{"compound": "HfNb5CN5", "space_group": "P4mm", "method": "PET-OMat-S (machine-learned potential)", "single-crystal elastic constant C11 [GPa]": 459.1, "single-crystal elastic constant C12 [GPa]": 276.4, "single-crystal elastic constant C13 [GPa]": 122.4, "single-crystal elastic constant C33 [GPa]": 489.8, "single-crystal elastic constant C44 [GPa]": -108.6}
{"compound": "Gd2MgGe2", "space_group": "P4/mbm", "system": "+1.5% uniaxial deformation along [001], cell otherwise fixed", "method": "MACE-MPA-0 (machine-learned potential)", "energy relative to the unstrained structure [meV atom⁻¹]": 2.443, "axial stress under uniaxial loading (tensile positive) [GPa]": 2.225}
{"compound": "Ga2Pt3La", "space_group": "P6/mmm", "system": "biaxially strained by +3% in the (0001) plane, cell otherwise fixed", "method": "DFT-PBEsol", "D(E) averaged from about 0.2 eV below to about 0.2 eV above E_F [states/eV per atom]": 0.380, "energy relative to the unstrained structure [meV atom⁻¹]": 33.13, "mean in-plane stress σ_∥ (positive = tensile) [GPa]": 9.160}
{"compound": "molybdenum dioxydibromide (MoO2Br2)", "system": "free-standing 2D crystal, isotropic in-plane strain of +1%", "method": "DFT-PBE", "ionization potential (IP) [eV]": 7.02}
{"compound": "B31 nickel monosilicide", "system": "P = 6 GPa", "method": "PET-OMat-S (machine-learned potential)", "remark": "doubtful: it relaxed to a cell whose proportions differ from the given one's by over 8%", "mean atomic volume [Å^3/atom]": 11.7, "observed": "NiSi (Pnma) at ambient pressure: volume = 12.09 Å³/atom (diffraction)"}
{"compound": "PdPtS4", "system": "free-standing 2D crystal, isotropic in-plane strain of +1.5%", "method": "DFT-PBEsol", "conduction-band effective mass [m_0]": 0.40}
{"compound": "ordered Pt2Ge0.75Si0.25", "space_group": "P-6m2", "method": "LAK", "remark": "doubtful: it includes the strain energy of another functional's geometry", "formation energy per atom [eV atom⁻¹]": -0.26}
{"compound": "Ti3Sr2BaO9", "space_group": "P4/mmm", "system": "+3% uniaxial deformation along [110], cell otherwise fixed", "method": "rigid-ion Morse (force field)", "energy relative to the unstrained structure [meV atom⁻¹]": 10.21, "axial stress under uniaxial loading (tensile positive) [GPa]": 8.542}
{"compound": "InB5N5P", "space_group": "P3m1", "method": "r2SCAN+D3(BJ)", "density [g/cm3]": 3.806, "⟨d_NN⟩ [Å]": 1.649, "unit-cell parameter a [Å]": 2.640, "unit-cell edge length c [Å]": 19.51, "mean In-site bond distance (CN = 3) [Å]": 2.214}
{"compound": "Ni3PdCo3Fe", "space_group": "P-4m2", "method": "SevenNet-0 (machine-learned potential)", "compression modulus [GPa]": 204}
{"compound": "SnSiO4", "space_group": "Cc", "method": "rigid-ion Morse (force field)", "remark": "doubtful: it relaxed to a cell whose proportions differ from the given one's by over 8%", "mean atomic volume [Å^3/atom]": 16.5}
{"compound": "Ruddlesden–Popper Zr2Ba3O7", "method": "DFT (LDA)", "formation energy per atom [eV atom⁻¹]": -3.69}
{"compound": "Ru3Ni5Ge2Si2", "space_group": "P3m1", "system": "-0.8% biaxial strain in the (0001) plane", "method": "DFT-r2SCAN", "D(E) averaged from about 0.4 eV below to about 0.4 eV above E_F [states/eV per atom]": 0.590}
{"compound": "CsHClF", "space_group": "Ima2", "system": "biaxial ε_∥ = -1.5%, (010) plane", "method": "DFT-PBEsol", "frequency of the lowest Γ-point optical mode (negative values denote imaginary frequencies) [cm^-1]": 36.74, "average high-frequency dielectric constant": 2.398, "directionally averaged long-wavelength refractive index": 1.549}
{"compound": "orthorhombic tungsten hemicarbide", "system": "uniaxial [001] strain of +2.4%", "method": "DFT-PBEsol", "longest W–neighbour distance in the first coordination sphere [Å]": 2.120, "strain averaged over the two transverse directions [%]": -0.675}
{"compound": "ordered Cd0.5Hg0.5S", "space_group": "P3m1", "method": "PET-OMat-S+D3(BJ) (machine-learned potential)", "single-crystal elastic constant C44 [GPa]": 13.52, "ν_H": 0.377, "isotropic aggregate V_P [km/s]": 3.557, "polycrystalline transverse sound velocity [km/s]": 1.581, "elastic Debye temperature θ_D [K]": 180.2}
{"compound": "SrTiO3", "space_group": "P4mm", "method": "DFT-PBE", "density [g/cm3]": 4.946, "⟨d_NN⟩ [Å]": 2.077, "unit-cell parameter a [Å]": 3.932, "unit-cell edge length c [Å]": 3.984, "mean Sr-site bond distance (CN = 4) [Å]": 2.718, "observed": "SrTiO3 (tausonite, cubic perovskite, Pm-3m): density = 5.12 g/cm³"}
{"compound": "ordered CdS0.5Se0.5", "space_group": "P4/mmm", "system": "uniaxial [001] strain of -1.6%", "method": "HSEsol", "remark": "doubtful: the step to a band edge, which was taken from another method's bands, may not hold here", "calculated band gap [eV]": 0.43}
{"compound": "PtSnS4", "space_group": "P2/m", "method": "rev-vdW-DF2", "conduction-band effective mass [m_0]": 0.52}
{"compound": "In3PAsSb", "space_group": "Cm", "method": "PBE+D3(BJ)", "mean atomic volume [Å^3/atom]": 29.3}
{"compound": "Ni3Ga4", "space_group": "C2/m", "method": "DFT-PBE", "mean Ga-site bond distance (CN = 5) [Å]": 2.482}
{"compound": "Zn3BeS4", "space_group": "P3m1", "system": "biaxial ε_∥ = +1%, (11-20) plane", "method": "PET-OMat-S (machine-learned potential)", "mean atomic volume [Å^3/atom]": 19.0}
{"compound": "ordered Ga0.2Al0.8P", "space_group": "Imm2", "system": "uniaxial [010] strain of +0.5%", "method": "DFT-PBE", "remark": "doubtful", "conduction-band effective mass [m_0]": 0.34}
{"compound": "ScLu3N", "space_group": "Pm-3m", "system": "P = 1.5 GPa", "method": "SCAN", "D(E) averaged from about 0.2 eV below to about 0.2 eV above E_F [states/eV per atom]": 1.169}
{"compound": "RuRb2F6", "space_group": "P-3m1", "method": "DFT-PBE", "total magnetic moment per atom [μB per atom]": 0.22}
{"compound": "ordered Ba0.5Sr0.5Ga2Te4", "space_group": "C2", "method": "DFT-PBE", "remark": "doubtful: the gap is so narrow that the bands may be inverted", "direction-averaged hole mass m_h (harmonic mean) [m_0]": 0.270}
{"compound": "ordered Sn1.5Ge1.5N4", "space_group": "R3", "method": "PBE0", "calculated direct band gap [eV]": 2.678}
{"compound": "Os", "space_group": "P63/mmc", "system": "at 2 GPa", "method": "CHGNet 0.3.0 (machine-learned potential)", "mean atomic volume [Å^3/atom]": 14.3, "observed": "Os (P63/mmc) at ambient pressure: volume = 13.98 Å³/atom (diffraction)"}
{"compound": "V2O5", "system": "sheet, +1.5% uniaxial strain along a shortest lattice vector", "method": "DFT-PBE", "unit-cell parameter a [Å]": 3.638, "length of lattice vector b [Å]": 11.16, "⟨d_NN⟩ [Å]": 1.701, "thickness t measured between outermost atomic centres [Å]": 4.490, "minimum first-shell distance around V [Å]": 1.574, "longest V–neighbour distance in the first coordination sphere [Å]": 1.574}
{"compound": "GeSi3C3Sn", "space_group": "C2", "system": "biaxial ε_∥ = +1.5%, (001) plane", "method": "DFT-PBEsol", "longest Sn–neighbour distance in the first coordination sphere [Å]": 2.500, "out-of-plane strain ε_⊥ for the (001) orientation [%]": -0.953}
{"compound": "hexagonal GST147", "system": "biaxial ε_∥ = -2%, (0001) plane", "method": "rVV10", "energy relative to the unstrained structure [meV atom⁻¹]": 5.831, "mean in-plane stress σ_∥ (positive = tensile) [GPa]": -1.434}
{"compound": "CuAu-I ordered InGaAs2", "space_group": "P-4m2", "system": "-1.5% uniaxial strain along [110]", "method": "AM05", "energy relative to the unstrained structure [meV atom⁻¹]": 0.999, "axial stress under uniaxial loading (tensile positive) [GPa]": -0.845}